Calculated properties

According to LAK, Pt3Ta4Ti in Cmmm has an electronic density of states near the Fermi level (within about 0.2 eV) of 0.585 states/eV per atom.

At the r²SCAN level, CsF6KSn in P312 (remark: doubtful) shows a hole eff. mass (directional harmonic avg.) of 4.039 m_0.

According to r²SCAN, Fe2InSi in P4/mmm (spins alternating (100) planes) has an electronic density of states near the Fermi level (within about 0.4 eV) of 0.697 states/eV per atom, a maximum site-projected spin moment of 1.874 μB and an energy relative to the ferromagnetically initialized state of 28.44 meV per Fe atom.

According to r²SCAN+D3(BJ), C20H20F6O4PS12 in P-1 (external pressure of 6 GPa) has a unit cell dimension a of 5.105 Å, a unit cell dimension b of 7.937 Å, a c of 15.59 Å, a density of 2.381 g/cm^3, an average nearest-neighbor distance ⟨dNN⟩ of 1.319 Å and a shortest bond length from P to its first coordination sphere of 1.610 Å. When C20H20F6O4PS12 (P-1) is measured, a = 5.781, b = 9.22, c = 15.784 Å (single crystal, 293 K, single-crystal X-ray diffraction, on the paper's own axes).